Calculated properties

compound & symmetry & method & remark & result & measured \\
\hline
tetragonal La$_{5}$Ir$_{2}$AuIn$_{2}$ & P4/mbm & r2SCAN meta-GGA & - & (ρλ)_max (worst transport axis) 45.2 ×10⁻¹⁶ Ω m² & - \\
tetragonal Pt$_{5}$SnP & P4/mmm & r2SCAN meta-GGA & - & tin electric field gradient (V$_{zz}$) 5.19 ×10²¹ V/m²; tin electric field gradient (EFG) asymmetry parameter 0.00; phosphorus electric field gradient (V$_{zz}$) 0.90 ×10²¹ V/m²; phosphorus electric field gradient (EFG) asymmetry parameter 0.00 & - \\
tetragonal Hf$_{2}$MoCo & P4/mmm & r2SCAN meta-GGA & - & reflectivity at 450 nm 50 %; reflectivity at 550 nm 49 %; reflectivity at 633 nm 49 %; reflectivity at 650 nm 50 % & - \\
monoclinic NaCu$_{4}$(AsO$_{4}$)$_{3}$ & C2/c & r2SCAN meta-GGA & - & minimum arsenic–oxygen bond distance d$_{min}$ 1.68 Å; minimum copper–oxygen bond distance d$_{min}$ 1.90 Å; minimum sodium–oxygen bond distance d$_{min}$ 2.48 Å & - \\
tetragonal ZrNbMn & I4mm & r2SCAN meta-GGA & - & (ρλ)_max (worst transport axis) 28.1 ×10⁻¹⁶ Ω m²; degree of transport spin polarisation 20 % & - \\
Ag2CoScF7 & Imma & r2SCAN+U shifted to the HSE06 gap & - & static index of refraction (electronic only) 1.60; clamped-ion dielectric permittivity ε(∞) 2.58; real part of the complex refractive index at 589 nm 1.62; birefringence in the long-wavelength limit 0.014; optical anisotropy Δn (589 nm) 0.014; Abbe no. 47 & - \\
MnP3O9 & Cc & HSE06 hybrid DFT & - & largest unsigned sphere-projected magnetic moment among manganese sites 3.34 μ_B & - \\
triclinic C$_{20}$H$_{14}$N$_{2}$O & P$\bar{1}$ & r2SCAN+rVV10 & - & occupation n_2p per N atom 3.1; mean energy of the filled nitrogen 2p states measured from the valence band edge -4.99 eV & - \\
NaIrF6 & C2/m & r2SCAN meta-GGA & - & binding energy per atom relative to free atoms (SOC included) 3.69 eV/atom & - \\
tetragonal TbCuAs$_{2}$ & P4/nmm & r2SCAN meta-GGA & - & free-carrier plasma frequency 5.42 eV; Fermi velocity v$_{F}$ (rms) 11.1 ×10⁵ m/s; ρλ 20.6 ×10⁻¹⁶ Ω m²; smallest intraband plasma frequency 1.22 eV; largest intraband plasma frequency 6.59 eV; ρλ along the most favorable axis 14.0 ×10⁻¹⁶ Ω m² & - \\
rhombohedral MgPt$_{2}$In$_{4}$ & R$\bar{3}$m & r2SCAN meta-GGA & metallic, and in good metals electrons carry most of the heat & K/G 3.03; compressional wave velocity 3.35 km/s; transverse acoustic velocity 1.61 km/s; average sound speed v$_{avg}$ 1.81 km/s; Debye temperature (Θ$_{D}$) 189 K; minimum lattice thermal conductivity κ$_{min}$ 0.45 W/mK & - \\
orthorhombic Rb$_{2}$Co$_{2}$O$_{3}$ & Pnma & r2SCAN+U & - & net magnetization 0.00 μ_B/atom & - \\
cubic Fr$_{2}$AgAlF$_{6}$ & Fm$\bar{3}$m & r2SCAN meta-GGA & - & francium electric field gradient (V$_{zz}$) 0.00 ×10²¹ V/m²; silver electric field gradient (V$_{zz}$) 0.00 ×10²¹ V/m²; aluminum electric field gradient (V$_{zz}$) 0.00 ×10²¹ V/m²; fluorine electric field gradient (V$_{zz}$) 8.59 ×10²¹ V/m²; fluorine electric field gradient (EFG) asymmetry parameter 0.00 & - \\
monoclinic KZnMnBr$_{5}$ & C2/c & r2SCAN+U+rVV10 & - & computed E$_{gap}$ 3.66 eV & - \\
CsPaSe2Cl & P21/m & r2SCAN+rVV10 & - & net magnetization 0.00 μ_B/atom & - \\
monoclinic C$_{12}$H$_{11}$Cl$_{2}$MnN$_{5}$O & Cc & r2SCAN+rVV10 & - & manganese electric field gradient (V$_{zz}$) 2.54 ×10²¹ V/m²; manganese electric field gradient (EFG) asymmetry parameter 0.69; absolute value of the nuclear quadrupole coupling constant of manganese 20.3 MHz; highest pure quadrupole resonance frequency of manganese 5.65 MHz; oxygen electric field gradient (V$_{zz}$) -13.0 ×10²¹ V/m²; oxygen electric field gradient (EFG) asymmetry parameter 0.54 & - \\
orthorhombic C$_{16}$H$_{18}$O$_{2}$ & Fdd2 & r2SCAN+rVV10 & - & mean atoms-in-molecules (AIM) charge on C 0.10 e; mean atoms-in-molecules (AIM) charge on H 0.04 e; mean atoms-in-molecules (AIM) charge on O -1.16 e & - \\
tetragonal AuIn$_{5}$Te$_{8}$ & P$\bar{4}$2m & r2SCAN+SOC & - & r2SCAN+SOC band gap 0.44 eV & AuIn5Te8 (alloy, P-42c): band gap = 0.77 eV (UV-vis absorption) \\
C16H12N4O2S & P-1 & r2SCAN+rVV10 & - & E$_{form}$ 0.06 eV/atom & - \\
Na4Pu3SbS8 & R-3m & r2SCAN meta-GGA & - & occupation n_6d per Pu atom 2.0; occupation n_5f per Pu atom 5.3; mean energy of the filled plutonium 5f states measured from the valence band edge -0.63 eV; occupation n_5s per Sb atom 1.9; mean energy of the filled antimony 5s states measured from the valence band edge -8.17 eV; occupation n_5p per Sb atom 2.1 & - \\
monoclinic NaLi$_{2}$Cu$_{2}$O$_{4}$ & C2/m & r2SCAN shifted to the HSE06 gap & - & static index of refraction (electronic only) 2.19; clamped-ion dielectric permittivity ε(∞) 4.81; real part of the complex refractive index at 589 nm 3.33; birefringence in the long-wavelength limit 0.834; optical anisotropy Δn (589 nm) 2.420; photon energy at which the direct absorption coefficient reaches 1 μm⁻¹ 1.90 eV & - \\
triclinic Li4MnNbW2O12 & #1 & r2SCAN+U shifted to the HSE06 gap & - & computed absorption onset relative to the band gap 0.69 eV; photon energy at which the direct absorption coefficient reaches 10 μm⁻¹ 3.79 eV; direct absorption coefficient at 589 nm 0.00 per μm; ideal solar cell efficiency η (thickness L = 0.5 μm, direct absorption) 10.6 % & - \\
orthorhombic Ti$_{4}$PtN$_{2}$ & Cmcm & r2SCAN meta-GGA & - & interband part of Im ε(ω) at a photon energy of 3 eV 13; interband part of Im ε(ω) at a photon energy of 5 eV 9.6 & - \\
monoclinic TlHgVO$_{5}$ & C2/c & HSE06 hybrid DFT & - & computed E$_{gap}$ 2.42 eV & - \\
rhombohedral Na$_{4}$In$_{3}$AsS$_{8}$ & R$\bar{3}$m & r2SCAN meta-GGA & - & energy separation between the two highest valence bands 0.53 eV & - \\
trigonal Ba$_{3}$Mg$_{2}$Ag$_{4}$Zn$_{2}$ & P$\bar{3}$m1 & r2SCAN meta-GGA & - & width of the hyperbolic region 0.00 eV; ⟨ε$_{2}$^inter⟩ (800–2500 nm) 34 & - \\
Mg4In5Sn2 & P2/m & r2SCAN meta-GGA & - & C$_{46}$ 1.4 GPa & - \\
monoclinic BaCu$_{2}$Se$_{3}$ & P2$_{1}$/m & r2SCAN meta-GGA & - & mean atoms-in-molecules (AIM) charge on Ba 1.47 e; mean atoms-in-molecules (AIM) charge on Cu 0.45 e; mean atoms-in-molecules (AIM) charge on Se -0.79 e & - \\
monoclinic VPt$_{8}$Zn$_{2}$ & C2/m & r2SCAN meta-GGA & - & net magnetization 0.00 μ_B/atom & - \\
rhombohedral YMg$_{2}$Au$_{4}$Al & R$\bar{3}$m & r2SCAN meta-GGA & - & Y 4d partial density of states at the Fermi level per eV per Y atom 0.92; Au 5d partial density of states at the Fermi level per eV per Au atom 0.064; Al 3p partial density of states at the Fermi level per eV per Al atom 0.36 & - \\
tetragonal Ca$_{2}$Cu$_{4}$Ga$_{3}$Si & P$\bar{4}$m2 & r2SCAN meta-GGA & - & shear modulus of elasticity 32.7 GPa; E-modulus 86.8 GPa; Poisson's ratio σ 0.33; mass density 5.57 g/cm³; incompressibility K 82.1 GPa; elastic anisotropy index Aᵁ 0.35 & - \\
monoclinic MnPd$_{6}$Sb$_{2}$ & C2/m & r2SCAN meta-GGA & - & d ln μ/d ln V of the magnetic moment μ 0.24; incompressibility K 136 GPa & - \\